HSE06+D3(BJ) gives C4H6Cl10Si4 (P-1) (at 4 GPa) a volume of 15.2 Å³/atom. In the lab, C4H6Cl10Si4 (P-1) at ambient pressure shows a volume of 18.94 Å³/atom (293 K, diffraction).
MACE-MPA-0 (machine-learned potential) predicts that lead orthogermanate (Pb2GeO4) (I4/mmm) has a volume of 14.3 Å³/atom.
HSE06@PBE gives a freestanding sheet of GeBiSbTe4 an ionization energy of 5.20 eV.
PBEsol predicts that Cr2MoVN4 (P-6m2) (-0.75% biaxial strain in the (0001) plane) has a density of states within about 0.2 eV of the Fermi level of 0.491 states/eV per atom, an energy relative to the unstrained cell of 2.335 meV/atom and a mean in-plane stress, positive in tension of -5.660 GPa.